Simulation summary

According to GFN1-xTB (tight binding), 10H-SiC (P3m1) (at 16 GPa) has a volume of 10.5 Å3/atom. Measurements on SiC (P3m1) at ambient pressure find a volume of 10.34 Å³/atom (diffraction). According to DFT-r2SCAN, Ni5AuSn2 (Amm2) has a theoretical E_gap of 0.00 eV. At the DFT-HSE06 level, orthorhombic Ni2Mo (#63) (remark: doubtful: it includes the strain energy of another functional's geometry) shows a formation energy per atom of 0.06 eV atom⁻¹. According to DFT-r2SCAN, orthorhombic ZnCdMgO3 (#44) has a m_h* (harmonic average over directions) of 0.741 m_0. According to DFT-PBEsol, monoclinic MgGeSbAsO8 (#8) (remark: doubtful) has a m_h* (harmonic average over directions) of 1.552 m_0. According to DFT-r2SCAN, rhombohedral CdPb3SSe3 (#160) has an a-axis length of 4.239 Å, a length of lattice vector c of 41.63 Å, a density ρ of 7.713 g/cm3 and a mean NN distance of 2.970 Å. At the DFT-PBEsol level, cubic ZnCuAuTi (#216) shows a volume of 14.5 Å3/atom. According to DFT-r2SCAN, hexagonal Ti4GeC2Sb (#187) has a bulk resistivity at room temperature of 24.0 μΩ cm. At the PET-OMAD-S (machine-learned potential) level, tetragonal GaIn2PdIr2 (#107) shows a formation energy per atom of -0.27 eV atom⁻¹. At the DFT-HSE06 level, rhombohedral InB4As2P3 (#160) shows a theoretical E_gap of 0.00 eV. At the DFT-HSE06 level, hexagonal TiBaAs2 (#194) (+2.4% biaxial strain in the (0001) plane) shows a theoretical E_gap of 0.00 eV. At the DFT-HSE06 level, monoclinic AlSc (#11) shows a theoretical E_gap of 0.00 eV. At the DFT-HSE06 level, monoclinic CaAu2SiSe2Te2 (#5) (remark: doubtful: the cell's symmetry or starting geometry may have kept it from a lower structure) shows a theoretical E_gap of 0.79 eV. At the DFT-PBEsol level, monoclinic AlWS4 (#14) shows a S-wave velocity of the polycrystalline material of 3.232 km s⁻¹ and an elastic Debye temperature θ_D of 408.3 K. At the DFT-HSE06 level, monoclinic AlGaS3 (#9) shows a theoretical E_gap of 3.40 eV. At the DFT-HSE06 level, monoclinic RbHS (rubidium hydrosulfide) (#11) (on the lattice of KHS) shows a theoretical E_gap of 4.58 eV. At the MACE-MPA-0 (machine-learned potential) level, tetragonal NbTiSb (#107) shows a G_Hill of 68.97 GPa, a polycrystalline Young's modulus (Hill) of 179.1 GPa, an elastic constant C11 of 207.9 GPa, an elastic constant C12 of 133.0 GPa, an elastic constant C13 of 94.67 GPa and an elastic constant C33 of 272.4 GPa. According to PBEsol+DMFT, Mg2Ni3Si (R-3m) has a largest local d moment surviving at long times in the paramagnet of 0.037 μ_B, a maximum instantaneous local moment of a d shell of 0.927 μ_B and a mass enhancement m*/m of 1.224. According to DFT-PBEsol, YNiC2 (Amm2) has a minimum optical phonon frequency ω_min at the Γ point (imaginary modes negative) of 200.1 cm⁻¹. According to DFT-r2SCAN, monoclinic BiNiIn2AgSb (#5) has a volume of 22.0 Å3/atom. According to DFT-PBEsol, cubic Cs2SiCl6 (#225) has a volume of 28.9 Å3/atom. At the DFT-r2SCAN level, monoclinic Ir2ZrSc (#12) shows an a-axis length of 6.274 Å, a b lattice parameter of 7.001 Å, a length of lattice vector c of 3.137 Å, a density ρ of 12.55 g/cm3, a mean NN distance of 2.825 Å and a mean Zr–neighbor distance (14 nearest neighbors) of 3.011 Å. According to MACE-MPA-0+D3(BJ) (machine-learned potential), monoclinic AlIn4As2Sb3 (#8) has a formation energy per atom of -0.10 eV atom⁻¹. At the DFT-r2SCAN level, trigonal Cs3F2Br (#164) (-3% biaxial strain in the (10-10) plane) shows a volume of 32.1 Å3/atom.